DFT results

ordered GaSe0.5S0.5 [P3m1] was studied in PBE+D3(BJ), where its formation enthalpy equals -0.63 eV atom⁻¹.
HfFe6Ga6 [Immm] ((001) plane strained biaxially by -1.5%) was studied in LAK, where its magnetic moment equals 1.06 Bohr magnetons per atom.
4H-SiC [P63mc] was studied in HSE06@PBE, where its calculated band-gap energy equals 3.17 eV. In experiments on it, the band gap is 3.26 eV (4H, below 5 K).
Sr2ZrTiO6 [Fm-3m] (uniaxial [111] strain of +2%) was studied in PBEsol, where its strain-induced change in total energy equals 3.323 meV atom⁻¹ and its σ (uniaxial, tension positive) equals 4.162 GPa.
ZrSn3S8 [Pm] was studied in HSE06, where its calculated smallest valence-to-conduction band gap at the same k-point equals 1.518 eV.
Within PBE+D3, BiSb3Se3Te3 [R3m] (remark: doubtful: the gap is so narrow that the bands may be inverted) is found to have a conduction-band effective mass of 0.10 m0.
La2PbTiO6 [R-3] (+3.6% (0001) biaxial strain, out-of-plane dimension fixed) was studied in MACE-MPA-0+D3(BJ) (machine-learned potential), where its strain-induced change in total energy equals 38.79 meV atom⁻¹ and its mean in-plane stress σ∥ (positive = tensile) equals 10.36 GPa.
Within PBEsol, Si8C3Ge5 [Cm] ((001) plane strained biaxially by +2.4%) is found to have a unit-cell parameter a of 24.43 angstrom, a lattice constant b of 3.599 angstrom, a c of 6.178 angstrom, a calculated density of 3.830 g/cm³, a mean nearest-neighbor separation of 2.139 angstrom and a distance from carbon to the closest atom in its first coordination shell of 1.921 angstrom.
Within PBEsol, Ca2SeTe [R-3m] (-3% biaxial strain in the (10-10) plane) is found to have a calculated band-gap energy of 1.27 eV.
Within PBE, LiCu4PAs2 [P4/mmm] (at 12 GPa) is found to have a density of states N(E) averaged over approximately EF ± 0.2 eV of 0.299 states/eV per atom.
ordered In0.5Ga0.5As [Cm] was studied in PET-OMat-S+D3(BJ) (machine-learned potential), where its volume equals 25.7 A^3/atom.
MoTi3Si2Ge2 [Pmm2] was studied in PET-OMAD-S (machine-learned potential), where its isotropic shear modulus μ (Hill approximation) equals 63.41 GPa, its isotropic Young's modulus in the Voigt–Reuss–Hill (VRH) scheme equals 165.8 GPa, its Hill-averaged Poisson ratio equals 0.307, its isotropic aggregate VP equals 6.102 km/s, its polycrystalline transverse sound velocity equals 3.218 km/s and its Debye temperature from elastic constants equals 434.8 K.
Within PBE, ordered ZnS0.5Se0.5 [P3m1] (ordered, space group P3m1, 25% unlike pairs) (remark: doubtful: it includes the strain energy of another functional's geometry) is found to have a configurational energy relative to the ordered P3m1 structure containing 38% unlike pairs of -0.155 meV atom⁻¹.
Within HSE06@PBE, YGa3O6 [R3] is found to have a calculated band-gap energy of 4.22 eV.
Bi2RuFeO6 [P4/mmm] was studied in LDA+U, where its magnetic moment equals 0.57 Bohr magnetons per atom.
Within PBEsol, CuGaW2O8 [C2/c] ((100) plane strained biaxially by -1%) is found to have a calculated band-gap energy of 0.80 eV.
Within PBE, NiCo2Se4 [Fd-3m] is found to have a density of states N(E) averaged over approximately EF ± 0.4 eV of 0.499 states/eV per atom.
CdZn3Se2Te2 [Pm] (+2.4% (001) biaxial strain, out-of-plane dimension fixed) was studied in PBEsol, where its conduction-band effective mass equals 0.06 m0.
Within LDA, ordered In0.5Ga1.5O3 [R3] ((0001) plane strained biaxially by +3%) is found to have a directionally averaged hole effective mass (harmonic mean) of 1.868 m0, a strain-induced change in total energy of 23.57 meV atom⁻¹ and a mean in-plane stress σ∥ (positive = tensile) of 12.32 GPa.
Within Stillinger-Weber (force field), Si [I-43m] (uniaxial [001] strain of +3.6%) is found to have a volume of 22.8 A^3/atom. When unstrained Si (Fd-3m) is measured, the volume is 20.02 Å³/atom (diffraction).
ordered Zr0.25Ti0.75N [C2/m] (uniaxial [001] strain of +1.5%) was studied in PET-MAD-S 1.6 (machine-learned potential), where its volume equals 10.3 A^3/atom.
SrCdF4 [R-3m] (pressure: 8 GPa) was studied in PBEsol, where its calculated smallest valence-to-conduction band gap at the same k-point equals 4.732 eV.
Within HSE03, cubic SrTiO3 (pressure: 8 GPa) is found to have a calculated band-gap energy of 3.03 eV. Measurements on SrTiO3 (cubic perovskite, Pm-3m) at ambient pressure find a band gap of 3.2 eV.
Within PBE, kagome LuMn6Sn6 [P6/mmm] (spins alternating (10-11) planes) is found to have a calculated density of 8.495 g/cm³ and a mean nearest-neighbor separation of 2.793 angstrom.
wurtzite InAs [P6_3mc] ((11-20) plane strained biaxially by +1.2%) was studied in SevenNet-l3i5 (machine-learned potential), where its volume equals 30.0 A^3/atom. In the lab, unstrained InAs (F-43m) shows a volume of 27.79 Å³/atom (diffraction).
Lu2TaNbO8 [P2] (uniaxial [100] strain of -2.25%) was studied in PBE, where its maximum first-shell Lu–neighbour separation r_max equals 3.042 angstrom and its average lateral strain equals 2.993 %.
Pb6S3SeTe2 [C2/m] ((100) plane strained biaxially by +1%) was studied in HSE03, where its calculated band-gap energy equals 0.85 eV.
Within PET-OMat-S (machine-learned potential), W2MoSi6 [C222] ((001) plane strained biaxially by +1%) is found to have a strain-induced change in total energy of 2.753 meV atom⁻¹ and a mean in-plane stress σ∥ (positive = tensile) of 3.173 GPa.
AlSc2GaN4 [C2/m] was studied in PBE, where its directionally averaged hole effective mass (harmonic mean) equals 0.601 m0.
Within MACE-MPA-0 (machine-learned potential), Y4AlN5 [C2/m] is found to have an isotropic shear modulus μ (Hill approximation) of 94.74 GPa, an isotropic Young's modulus in the Voigt–Reuss–Hill (VRH) scheme of 238.2 GPa, a Hill-averaged Poisson ratio of 0.257, an isotropic aggregate VP of 7.249 km/s, a polycrystalline transverse sound velocity of 4.145 km/s and a Debye temperature from elastic constants of 574.0 K.
Within PBE+D3(BJ), HfSTe [P63mc] (on the lattice of MoSTe) is found to have a mean nearest-neighbor separation of 2.608 angstrom and a mean distance between the hafnium site and the 6 closest atoms of 2.680 angstrom.
Within LDA, MgZnI4 [P2/m] is found to have a directionally averaged hole effective mass (harmonic mean) of 0.646 m0.